DFT results

r²SCAN run on β-SrSi₂ finished: ΔEf = -0.41 eV per atom; vs experiment: formation enthalpy = -120.9 kJ/mol, or -0.4177 eV/atom (298 K, Knudsen effusion mass spectrometry and weight loss)
PBE run on TaNbCN [P3m1, No. 156], (4+4) SL finished: ΔEf = -0.93 eV per atom
HSE06 run on PtSe₂, isolated sheet, bilayer, parallel stacking, Se above subsurface Se finished: IP = 5.15 eV
PBEsol run on HgHfO₃ [R3̄c, No. 167] finished: V/N = 12.9 Å³/atom
LDA run on TiCrCo₂Sb₂ [R3m, No. 160] finished: DOS within ~0.4 eV of EF = 0.566 states/eV per atom, spin polarization P close to the Fermi level = 93.93 %, largest on-site spin moment = 2.172 μB
PET-OMat-S (machine-learned potential) run on CsRbAu₂Te₂ [P2/m, No. 10], (2+2) SL (remark: doubtful: it relaxed to a cell whose proportions differ from the given one's by over 8%) finished: V/N = 41.6 Å³/atom
r²SCAN run on In₂Al₄As₄BiP [P3m1, No. 156], (1+1) SL finished: V/N = 25.5 Å³/atom
PBE+D3 run on ordered In₀.₅Ga₀.₅Se, isolated sheet, two monolayers in the same orientation, selenium above gallium finished: calculated minimum direct energy gap = 1.081 eV